First-principles data

When Be2SSe [I-42d] is calculated with hybrid DFT (HSE06), the calculated lowest direct bandgap is 3.691 eV and the harmonic average of the effective mass of holes over crystal directions is 0.545 m₀.
When AsNS2Cl6 [Immm] (lattice fixed to that of SbNS2Cl6) is calculated with r2SCAN+D3(BJ), the calculated lowest direct bandgap is 1.151 eV.
When Na2LiCa6N3Se3 [C2/m] (-1.5% biaxial strain in the (100) plane) is calculated with hybrid DFT (HSE06), the calculated lowest direct bandgap is 1.693 eV.
We ran TPSSh on AlGa3N4 [Amm2] and found that its calculated lowest direct bandgap is 3.060 eV. As measured, AlGa3N4 (alloy, P63mc) has a band gap of 3.95 eV (film, 106 nm, 300 K, spectroscopic ellipsometry).
When o-HfO2 [Pca21] (+1.12% shear deformation between [010] and [001]) is calculated with HISS+SOC, the calculated lowest direct bandgap is 7.261 eV. When unstrained HfO2 (monoclinic, P21/c) is measured, the smallest direct gap is 5.61 eV (powder, 300 K, diffuse reflectance).
We ran DFT (r2SCAN) on PdSrBr6 [R-3] (-1% uniaxial deformation along [1-100]) and found that its calculated lowest direct bandgap is 1.053 eV.
We ran ωB97X on C4H7BrINSe2 [Cc] and found that its calculated lowest direct bandgap is 7.971 eV.
We ran evGW0@r2SCAN on C12H10Cl2ZnN2O4 [P-1] and found that its calculated lowest direct bandgap is 6.008 eV.
When Tl6WO12 [R-3] (on the lattice of La6WO12) is calculated with hybrid DFT (HSE06), the calculated lowest direct bandgap is 1.324 eV.
We ran PBEsol+D3(BJ) on Na4CdAs2 [R-3m] (+2.4% biaxial strain in the (0001) plane, other dimensions held) and found that its calculated lowest direct bandgap is 0.492 eV.
When ZnPb5Se6 [C2/m] (uniaxially strained by +3% along [001], zero transverse strain) is calculated with hybrid DFT (HSE06), the calculated lowest direct bandgap is 1.224 eV.
When C4H4I2HgN2 [C2/c] is calculated with DD-r2SCANH+SOC, the calculated lowest direct bandgap is 3.328 eV.
When Hf3ZrO8 [Amm2] (+3% biaxial strain in the (001) plane, other dimensions held) is calculated with HISS, the calculated lowest direct bandgap is 6.601 eV.
We ran revM06 on S [P21/c] (under biaxial strain of +1% in the (010) plane) and found that its calculated lowest direct bandgap is 5.074 eV.
When NbAg3Se3Te [R3m] is calculated with hybrid DFT (HSE06), the calculated lowest direct bandgap is 2.484 eV and the median optical excitation energy is 5.252 eV.
We ran DFT (PBEsol) on ordered PbSr0.5Ca0.5Te2 [P2/m] and found that its calculated lowest direct bandgap is 1.416 eV.
We ran DSH on Ca2H3Br [P-3m1] and found that its calculated lowest direct bandgap is 3.466 eV.
When post-perovskite MgGeO3 [Cmcm] is calculated with DFT (r2SCAN), the calculated lowest direct bandgap is 3.626 eV. As measured, MgGeO3 (Pbca) has an optical gap of 5.68 eV (polycrystal, 295 K, diffuse reflectance).
We ran r2SCAN+rVV10 on Sn3Se2Te [Cmc21] and found that its calculated lowest direct bandgap is 0.287 eV.
When 4H-SiC (+3% shear deformation between [1-100] and [11-20]) is calculated with GW (G0W0@r2SCAN), the calculated lowest direct bandgap is 4.415 eV. In the lab, unstrained SiC (3C, F-43m) shows a smallest direct gap of 6.0 eV (298 K).
When P4SiSe8 [F-43m] is calculated with MS2, the calculated lowest direct bandgap is 1.254 eV.
When ZnInI3 [C2/m] is calculated with hybrid DFT (HSE06), the calculated lowest direct bandgap is 3.390 eV.
We ran DSH on NbRb2FrTe4 [I-42m] and found that its calculated lowest direct bandgap is 2.564 eV.
When tetragonal CdCu2GeSe4 (+2.4% uniaxial deformation along [110]) is calculated with r2SCAN0, the calculated lowest direct bandgap is 1.572 eV. Experimentally, unstrained CdCu2GeSe4 (α, stannite type, I-42m) has a band gap of 1.29 eV.